crystal & symmetry & system & measured & theory & remark & result \\
\hline
NaHgP & No. 186 & - & - & HSEsol & - & computed energy band gap 0.00 eV \\
In₅GaAs₆ & No. 115 & pressure: 1 GPa & - & r2SCAN & - & ΔV/V -1.597 % \\
MgZnO₂ & No. 122 & ε_biax = -0.5% in the (100) plane & MgZnO2 (alloy, P63mc): band gap = 4.5 eV (film) & HSE06@PBE & - & computed direct gap E_g,dir 3.787 eV \\
CdHg₅S₆ & No. 6 & - & - & PET-OMat-S (machine-learned potential) & - & volume 26.8 Å^3/atom \\
V₆AlP & No. 200 & - & - & PBE & - & volume 13.2 Å^3/atom \\
B2 nickel monosilicide & - & - & - & PBEsol & doubtful: it includes the strain energy of another functional's geometry & total-energy difference E − E_P213 121.8 meV per atom \\
Ti₂VCN₂ & No. 5 & ordered variant in Imm2 & - & PET-MAD-S 1.6 (machine-learned potential) & - & volume 9.4 Å^3/atom \\
Bi₂TeI & No. 166 & ε_biax = -1.5% in the (0001) plane & - & PBE+D3(BJ) & - & E(ε) − E(0) 2.400 meV per atom; average in-plane normal stress (+ tensile, − compressive) -0.726 GPa \\
HfTa2MoC4 & R3m & -1.5% uniaxial strain along [1-100] & - & r2SCAN & - & volume 11.1 Å^3/atom \\
SnSi₂Ge₃ & No. 119 & ε_biax = -1.5% in the (001) plane & - & PBE & - & out-of-plane strain normal to (001) 1.100 % \\
4H-germanium carbide & No. 186 & ε_biax = +1% in the (0001) plane & - & LDA+SOC & - & harmonic average of the effective mass of holes over crystal directions 0.402 m_0 \\
WMo & R3 & -3.6% biaxial strain in the (10-10) plane, other dimensions held & - & AM05 & - & computed energy band gap 0.00 eV \\
Sc₂Ga₂Al₃N₇ & No. 8 & (001) plane strained biaxially by -3.6%, remaining dimensions unchanged & - & PET-OMAD-S+D3(BJ) (machine-learned potential) & - & E(ε) − E(0) 48.49 meV per atom; average in-plane normal stress (+ tensile, − compressive) -25.40 GPa \\
rutile (titanium dioxide) & - & [100] axis strained by +2%, remaining dimensions unchanged & - & GFN1-xTB (tight binding) & - & E(ε) − E(0) 2.238 meV per atom; axial stress under uniaxial loading (tensile positive) 3.820 GPa \\
GeScSbTe4 & - & sheet & - & HSE06 & doubtful & ionization potential (IP) 6.08 eV \\
Cr4CN3 & Cmmm & - & - & LDA & - & volume 8.1 Å^3/atom \\